With a Pourbaix diagram (r²SCAN, with tabulated energies of ions and oxides), we obtain for LuScTi4Ni8Pd10 (P4/mmm, #123) (pH: 1) a driving force to decompose in water at pH 1 and 0.6 V of 1.91 eV per atom, a share of its atoms other than O and H that dissolve or leave as gas at pH 1 and 0.6 V of 58 % and a volume of the solids with oxygen that it turns into at pH 1 and 0.6 V, over its own of 0.0.

Calculations on a (2-1-12) slab of Sr9O6N2 (P-31m, #162) with r2SCAN meta-GGA yield a surface energy of 0.57 J/m².

Calculations on the (100) surface of Co6AlGe (P4/mmm) with r2SCAN meta-GGA yield an adsorption energy of C by r2SCAN of 2.12 eV, an adsorption energy of CH3 by r2SCAN of 0.33 eV and an adsorption energy of C less that of CH3 by r2SCAN of 1.80 eV.

With r2SCAN meta-GGA, we obtain for Ba2RuGe3 (P-62m, #189) a volume of 25.9 Å³ per atom.

Calculations on the (10-1) surface of Hf2NbC2 (C2/c) with r2SCAN meta-GGA yield a surface energy of 2.01 J/m².

Calculations on LiCuO2 (C2/m) (wavelength: 589) with HSE06 with independent particles, at long wavelengths yield a long-wave refractive index by independent particles on HSE06's bands of 2.33 and a long-wave birefringence by independent particles on HSE06's bands of 1.002.

With r2SCAN meta-GGA, we obtain for Li3Hf9N11 (P6_3mc, #186) a magnetic moment of 0.00 μB per atom.

Calculations on a (10-10) slab of Na8SiO6 (P6_3cm, #185) with r2SCAN meta-GGA yield an ionization energy of 3.32 eV.